ordered Sn1.5Si1.5P4 (Pm, no. 6) by PBEsol => density of states within about 0.4 eV of the Fermi level 0.197 states/eV per atom
spinel GeFe2O4, under biaxial strain of -3% in the (111) plane by PBEsol => density of states within about 0.4 eV of the Fermi level 0.437 states/eV per atom, spin polarisation near the Fermi level -98.85 %, largest spin moment on one atom 3.626 μB, energy relative to the unstrained cell 13.12 meV/atom, mean in-plane stress, positive in tension -6.893 GPa; vs experiment: GeFe2O4 (Fd-3m): ordered moment 4.05 μB (for Fe, the largest amplitude of a modulated moment, at 1.8 K, by neutron diffraction, on a powder)